Simulation summary

* AlGaAsSb in P3m1, shear strain of +3.6% between the [1-100] and [0001] directions: GGA-PBEsol calculated band gap 0.00 eV
* ZnSiN₂ in P2₁/c, -1.5% (001) biaxial strain, out-of-plane dimension fixed: LDA (remark: doubtful) hole effective mass mh* harmonically averaged over directions 1.730 mₑ
* Ni₂PtCoSi₄ in Pm, +2.4% (001) biaxial strain, out-of-plane dimension fixed: r²SCAN calculated band gap 0.00 eV
* ZrGeO₄ in Cmmm: SevenNet-l3i5+D3(BJ) (machine-learned potential) min. optical phonon freq. at Γ (imag. as negative) 129.1 cm-1
* Cu₃PrC₂ in P6/mmm: GGA-PBE cell volume per atom 12.1 A^3/atom
* FeScBa₂O₅ in Imma: PBE+U heat of formation -2.99 eV per atom
* PdNi2 in Immm: SevenNet-l3i5 (machine-learned potential) min. optical phonon freq. at Γ (imag. as negative) 138.7 cm-1
* B2 ZrPd in Pm-3m: GGA-PBE cell volume per atom 18.8 A^3/atom
* Al₂CuB₆ in C2/m, biaxially strained by -3.6% in the (001) plane: GGA-PBEsol density of states within about 0.2 eV of the Fermi energy 0.183 states/eV per atom, strain-induced change in total energy 23.08 meV/atom, average in-plane normal stress (+ tensile, − compressive) -12.81 GPa
* 10H-SiC in P3m1, +1.2% uniaxial strain parallel to [1-100]: r²SCAN strain-induced change in total energy 2.262 meV/atom, uniaxial stress (tension positive) 5.917 GPa
* TaScCl₈ in P2, biaxially strained by -1% in the (001) plane: PET-OMat-S+D3(BJ) (machine-learned potential) cell volume per atom 26.0 A^3/atom
* LaBiScAlO6 in P42/m: GGA-PBEsol ρ 7.265 g/cc, average nearest-neighbor distance 2.025 angstrom, lattice parameter a 5.478 angstrom, length of lattice vector c 7.857 angstrom
* MnFeB₈ in P2/m: WC calculated band gap 0.00 eV
* Ti₃ZrO₈ in P2/m: GW (G0W0 from PBE) calculated minimum direct band gap 3.512 eV
* NiPdCoFe in Pmmm: GGA-PBE total magnetic moment per atom 1.38 μ_B/atom; vs experiment: NiPdCoFe (alloy, Fm-3m): saturation moment per atom 1.453 μB (50 K, isothermal magnetization)
* NiCoGe₂ in Pmc2₁: GGA-PBEsol heat of formation -0.35 eV per atom
* WMo3N4 in P-3m1: PET-MAD-S 1.6 (machine-learned potential) heat of formation -0.43 eV per atom
* L10 FePd in P4/mmm: GGA-PBEsol ρ 10.22 g/cc, average nearest-neighbor distance 2.645 angstrom, lattice parameter a 2.664 angstrom, length of lattice vector c 3.712 angstrom, avg. NN distance at the Pd site (12 neighbors) 2.651 angstrom; vs experiment: a = 2.73, c = 3.73 Å (L1_0, small primitive tetragonal cell)
* B1 NaI, biaxially strained by -0.5% in the (111) plane: PBE0 calculated band gap 5.45 eV; vs experiment: unstrained NaI (Fm-3m): band gap 5.9 eV
* TaHfPb₂O₆ in P4/mmm: MACE-MPA-0 (machine-learned potential) cell volume per atom 14.0 A^3/atom
* NbInPb₂O₆ in Amm2, biaxially strained by -2% in the (100) plane: GGA-PBE lattice parameter a 8.275 angstrom, b lattice parameter 5.899 angstrom, length of lattice vector c 6.041 angstrom, ρ 8.088 g/cc, average nearest-neighbor distance 2.045 angstrom, minimum first-shell distance around O 1.856 angstrom
* SnBaO₂S in P4/mmm, at p = 5 GPa: r²SCAN cell volume per atom 17.1 A^3/atom
* BaLi2S2 in P-3m1: GGA-PBEsol compression modulus 42 GPa
* AlNbO4 in P-4m2: GW (G0W0 from PBEsol) calculated minimum direct band gap 3.697 eV